When Ir6GeAs (R-3m) is calculated with PW91, the density of states within about 0.2 eV of the Fermi energy is 0.804 states/eV per atom.
We ran PBEsol on CdZnS2 (P3m1) (+2% uniaxial strain along [0001]) and found that its mean ε_trans is -0.613 %.
When niobium gold copper silicide (Nb2AuCuSi4) (P-4m2) (with the lattice vectors of Zr2AuCuSi4) is calculated with PBE, the density of states within about 0.2 eV of the Fermi energy is 0.228 states/eV per atom.
When TaTiS2Se2 (C2/m) is calculated with PBE+D3(BJ), the ρ is 6.342 g/cm3, the mean nearest-neighbor separation is 2.476 Å, the a is 13.11 Å, the lattice constant b is 3.400 Å, the cell parameter along the c axis is 5.897 Å and the lattice parameter β (conventional cell) is 116.1 degrees.
When Mg2AsI (R3m) (-3% axial strain in the [11-20] direction) is calculated with MACE-MPA-0 (machine-learned potential), the cell volume per atom is 32 Å3/atom.
We ran PBE on CaIrO2S (P4/mmm) and found that its heat of formation is -1.1 eV/atom.
When CuInO2 (P63/mmc) (on the lattice of CuGaO2) is calculated with PBEsol, the ε(0) is 9.
When GaAlAsP (Pm) (-4.5% axial strain in the [010] direction) is calculated with PBEsol, the a is 5.673 Å, the lattice constant b is 3.756 Å, the cell parameter along the c axis is 7.876 Å, the ρ is 4.009 g/cm3, the mean nearest-neighbor separation is 2.369 Å and the shortest bond length from As to its first coordination sphere is 2.405 Å.
We ran PBEsol on InGa3As3Sb (Amm2) and found that its heat of formation is -0.2 eV/atom.
When zirconium nitride (ZrN) (P63/mmc) (input structure in space group P-3m1) is calculated with PET-OMAD-S (machine-learned potential), the total-energy difference E − E_P63/mmc is 0.00 meV/atom.
When Y2ScGaN4 (R-3m) is calculated with r2SCAN (remark: doubtful: it includes the strain energy of another functional's geometry), the heat of formation is -1.5 eV/atom.
Experimentally, unstrained SnS2 (P-3m1) has a static permittivity of 6.2 (along c, infrared reflectivity). When 2H-SnS2 (under biaxial strain of -2.4% in the (0001) plane) is calculated with PBE+D3(BJ), the ε(0) is 14.
We ran r2SCAN on monoclinic Ag2CO3 (-0.8% axial strain in the [010] direction) and found that its electron effective mass m* is 0.73 mₑ.
We ran PET-OMAD-S+D3(BJ) (machine-learned potential) on barium tin sulfide (Ba3SnS5) (I4/mcm) (under biaxial strain of +1% in the (001) plane) and found that its strain energy per atom is 0.950 meV/atom and its average in-plane stress (tensile positive) is 0.550 GPa.
We ran PBE on yttrium lutetium oxide (YLuO3) (P3m1) (under biaxial strain of +1.5% in the (0001) plane) and found that its calculated bandgap is 4.0 eV.
When In3Ga2AlP6 (Cm) is calculated with PET-MAD-S 1.6+D3(BJ) (machine-learned potential), the B_0 is 73 GPa.
When manganese nickel oxide (MnNiO2) (P3m1) is calculated with PBE (remark: doubtful), the magnetic moment per atom is 1.5 μB/atom.
When YLuSi2O7 (C2/m) (-1.5% biaxial strain in the (100) plane, other dimensions held) is calculated with PET-OMat-S (machine-learned potential), the strain energy per atom is 6.188 meV/atom and the average in-plane stress (tensile positive) is -5.249 GPa.
We ran PBE+D3(BJ) on Zr4S5SeTe2 (P3m1) (at a pressure of 2 GPa) and found that its cell volume per atom is 23 Å3/atom.
In the lab, Cu2TlSe2 (I4/mmm) shows a formation enthalpy of -118.6 kJ/mol (298 K, EMF of cells with a Cu+ solid electrolyte). When copper thallium selenide (Cu2TlSe2) (I4/mmm) is calculated with PBEsol, the heat of formation is -0.2 eV/atom.
When AlTaO4 (C2/m) is measured, a = 12.135, b = 3.776, c = 6.449 Å (database entry for the structure in Z. Anorg. Allg. Chem. 596, on the paper's own axes). When unstrained AlTaO4 (alumotantite, Pbcn) is measured, the density is 7.47 g/cm³. When aluminum tantalum oxide (AlTaO4) (C2/m) (-0.5% axial strain in the [010] direction) is calculated with PBE, the a is 12.29 Å, the lattice constant b is 3.793 Å, the cell parameter along the c axis is 6.521 Å, the ρ is 6.239 g/cm3, the mean nearest-neighbor separation is 1.878 Å and the shortest bond length from Ta to its first coordination sphere is 1.822 Å.
When Mg3Ag4In (R-3m) (+1% biaxial strain in the (0001) plane) is calculated with revTPSS, the density of states within about 0.2 eV of the Fermi energy is 0.254 states/eV per atom.
When Ba2FeAs2O8 (C2/m) is calculated with PBE+U, the a is 12.53 Å, the lattice constant b is 5.486 Å, the cell parameter along the c axis is 7.179 Å and the lattice parameter β (conventional cell) is 106.5 degrees.
We ran PBE on a nanosheet of indium gallium selenide (InGaSe2) (with the lattice vectors of InGaS2) (remark: doubtful) and found that its E_vac − E_VBM is 5.1 eV.